Benchmark for Rb2LiPO4 (Cmc21)

Volume
- calculated, r²SCAN+rVV10: 15.2 Å³/atom
- calculated, r²SCAN: 15.57 Å³/atom
- expt.: 15.45 Å³/atom (296 K, diffraction)